First-principles data

When HfTiS3Se in #8 (+1.8% [001]/[010] shear strain) is calculated with MS-PBEl, the calculated smallest direct gap is 0.447 eV.
We ran HSE06 on CsRbSb2O5 in P1 (on the lattice of CsRbBi2O5) and found that its calculated smallest direct gap is 4.287 eV.
We ran revPBE0 on Hf4SnS10 in C2/m and found that its calculated smallest direct gap is 2.722 eV.
When a 2D slab of GeBi2Se4 is calculated with HSE12s, the calculated smallest direct gap is 0.730 eV.
We ran DD-r2SCANH on Li4UO5 in #87 (+0.75% biaxial strain parallel to (001)) and found that its calculated smallest direct gap is 5.087 eV.
When HfOI2 in #160 (at 0.5 GPa) is calculated with HSE06+D3, the calculated smallest direct gap is 1.832 eV.
When Rb2LiAsF6 in Fm-3m (-2.4% uniaxial strain along [001]) is calculated with HSE06, the calculated smallest direct gap is 6.267 eV, the energy relative to the unstrained cell is 0.569 meV/atom and the uniaxial stress, positive in tension is -0.547 GPa.
We ran HSE06 on Sr4ZnCdO6 in #12 (at 6 GPa) and found that its calculated smallest direct gap is 2.244 eV.
When MgCd3SeTe3 in #8 is calculated with HISS, the calculated smallest direct gap is 1.949 eV.
When B1 yttrium mononitride (-1.6% biaxial strain parallel to (110)) is calculated with QSGW, the calculated smallest direct gap is 1.677 eV. Experimentally, unstrained YN (Fm-3m) has a smallest direct gap of 1.45 eV (powder, optical absorption edge).
When KVCl6 in #216 (under uniaxial strain of -1% in the [111] direction) is calculated with PBEsol, the calculated smallest direct gap is 0.711 eV.
We ran HSE06+D3(BJ) on C14H14N4O6 in #2 and found that its calculated smallest direct gap is 3.492 eV.
We ran HSE06 on RbCl2 in I4/mmm and found that its calculated smallest direct gap is 4.250 eV and its hole mass (harmonic mean over directions) is 1.679 m_e.
We ran HSE06 on indium(III) oxide in #12 (at 15 GPa) and found that its calculated smallest direct gap is 2.686 eV. In experiments on In2O3 (Ia-3) at ambient pressure, the band gap is 2.61 eV.
When KInBiH in #156 is calculated with r2SCANh, the calculated smallest direct gap is 0.770 eV.
We ran r2SCAN on YAB (YAl3B4O12) in R32 and found that its calculated smallest direct gap is 6.170 eV. Measurements on it find an optical gap of 7.29 eV (vacuum-ultraviolet transmission cutoff).
When ordered ZnSe0.125Te0.875 in #160 is calculated with HSE06, the calculated smallest direct gap is 1.708 eV.
We ran HSE06@PBE on GeSi13 in #8 (under uniaxial strain of +0.8% in the [010] direction) and found that its calculated smallest direct gap is 1.327 eV.
When Ac2NOCl in P3m1 is calculated with PBEsol, the calculated smallest direct gap is 2.204 eV.
When BSiSbN4 in #146 is calculated with HSE06, the calculated smallest direct gap is 4.284 eV and the hole mass (harmonic mean over directions) is 1.498 m_e.
We ran HISS+SOC on polar orthorhombic hafnia in #29 (+2.25% [010]/[001] shear strain) and found that its calculated smallest direct gap is 7.254 eV. In the lab, unstrained HfO2 (phase not stated) shows a smallest direct gap of 5.9 eV.
When Cd2Hg2S3Se in #6 (-0.75% biaxial strain parallel to (010)) is calculated with HSE06, the calculated smallest direct gap is 0.968 eV, the energy relative to the unstrained cell is 0.920 meV/atom and the mean in-plane stress, positive in tension is -0.663 GPa.
We ran LDA on SnHg3Se4 in I-42m (remark: doubtful: the gap is so narrow that the bands may be crossed or inverted) and found that its calculated smallest direct gap is 1.009 eV.
When Ga4AlBAs6 in #156 is calculated with HSE06, the calculated smallest direct gap is 0.713 eV.
When La6AgAuO12 in #12 (-4.5% biaxial strain parallel to (001)) is calculated with PBEsol, the calculated smallest direct gap is 1.313 eV.
When MgNa2SnS4 in #82 is calculated with r2SCAN, the calculated smallest direct gap is 2.939 eV.
We ran r2SCANh on Zr2TiPtS8 in #10 (under uniaxial strain of +3.6% in the [010] direction) and found that its calculated smallest direct gap is 1.321 eV.
We ran HSE06 on MgZn3S3Te in #156 and found that its calculated smallest direct gap is 1.324 eV.
When CdI3 in #5 (+0.8% biaxial strain parallel to (100)) is calculated with DD-r2SCANH, the calculated smallest direct gap is 3.564 eV and the median energy of the optical transitions is 7.325 eV.
When C16H6S6 in #15 is calculated with HSE06+D3(BJ), the calculated smallest direct gap is 2.426 eV and the hole mass (harmonic mean over directions) is 1.293 m_e.
When GaBN2 in #187 is calculated with QSGW, the calculated smallest direct gap is 4.205 eV.
We ran revM06 on ScAgCr2O8 in #119 and found that its calculated smallest direct gap is 3.826 eV.